Computed values

crystal, space group, system, theory, volume [A^3/atom], experiment
hcp Co, P63/mmc, -, r2SCAN meta-GGA, 10.6, volume = 11.08 Å³/atom (diffraction)
Na4CuPdF8, P-1, ε_biax = +1.6% in the (100) plane, MACE-MPA-0 (machine-learned potential), 14.0, -
cubic TiC, -, pressure: 3 GPa, MEAM (force field), 10.7, TiC (Fm-3m) at ambient pressure: volume = 10.13 Å³/atom (diffraction)
In4Te2SeS, P3m1, ε_biax = +0.75% in the (0001) plane, PBE+D3(BJ), 31.4, -
MgCu3O4, P-43m, pressure: 12 GPa, DFT (PBE), 10.9, -
LiF, Fm-3m, -, DFT-LDA, 7.5, volume = 8.17 Å³/atom (diffraction)
Ti2Si2N4SO, Cm, ε_biax = -1.5% in the (001) plane, MACE-MPA-0+D3(BJ) (machine-learned potential), 12.6, -
Sn2CSi, R3m, ε_biax = +1% in the (0001) plane, DFT (PBE), 22.2, -
SrGeO3, R32, pressure: 10 GPa, DFT (PBE), 12.3, "SrGeO3 (C2/c) at ambient pressure: volume = 15.91 Å³/atom (293 K, diffraction)"
ordered Sr0.25Ca0.75O, C2/m, -, rigid-ion Morse (force field), 14.4, -
TiFeO3, R3c, ε_biax = +1.5% in the (0001) plane, DFT (PBEsol), 10.2, unstrained TiFeO3 (R-3): volume = 10.53 Å³/atom (diffraction)
antiperovskite Ca3PbO, Pm-3m, -, DFT-LDA, 21.2, volume = 22.77 Å³/atom (diffraction)
PbTiO2S, Amm2, pressure: 4 GPa, CHGNet 0.3.0 (machine-learned potential), 15.8, -
Zr3TiGaAl3, Pm, -, r2SCAN+D3(BJ), 18.0, -
vacancy-ordered double perovskite Cs2WCl6, -, -, r2SCAN meta-GGA, 30.3, "volume = 29.87 Å³/atom (293 K, diffraction)"
WMoTa2S8, P3m1, pressure: 1 GPa, rev-vdW-DF2, 18.2, -
ordered Al0.25Ga0.75N, Pm, -, DFT (PBE), 11.5, -
MoMnB2, I41md, -, SevenNet-0 (machine-learned potential), 9.4, -
GeSi3, R-3m, -, PET-OMAD-S (machine-learned potential), 22.1, -
Ba2SbNbO6, Amm2, pressure: 7.5 GPa, r2SCAN meta-GGA, 14.2, -
BiSbO4, P-4m2, pressure: 8 GPa, MACE-MPA-0 (machine-learned potential), 12.2, "BiSbO4 (C2/c) at ambient pressure: volume = 12.86 Å³/atom (293 K, diffraction)"
Cd2MgSe3, P3m1, uniaxial strain ε = +4.5% along [1-100], PET-OMAD-S (machine-learned potential), 27.8, -
AlB2N3, P-6m2, -, rev-vdW-DF2, 10.8, -
LiAgCSe3, Cc, at 1.5 GPa, BLYP+D3, 20.6, -